{"compound": "RbMnBi", "space_group": "P4/nmm, #129", "method": "PBEsol+SOC", "largest local spin magnetic moment μ_spin [Bohr magnetons]": 3.933, "maximum absolute site-resolved orbital moment m_orb [Bohr magnetons]": 0.105, "experiment": "ordered moment = 4.24 μB (for Mn, at 4.2 K, by neutron diffraction, on a powder)"}
{"compound": "VIn3O6", "space_group": "R3, #146", "system": "collinear AFM, moments changing sign from one (0001) plane to the next", "method": "mBEEF", "largest local spin magnetic moment μ_spin [Bohr magnetons]": 1.889}
{"compound": "Rb2VF4", "space_group": "I4/mmm, #139", "system": "all spins aligned parallel", "method": "r²SCAN", "largest local spin magnetic moment μ_spin [Bohr magnetons]": 2.259}
{"compound": "C4H16Cl4FeN2", "space_group": "P21/c, #14", "system": "under 2 GPa", "method": "r2SCAN+D3(BJ)", "largest local spin magnetic moment μ_spin [Bohr magnetons]": 3.464}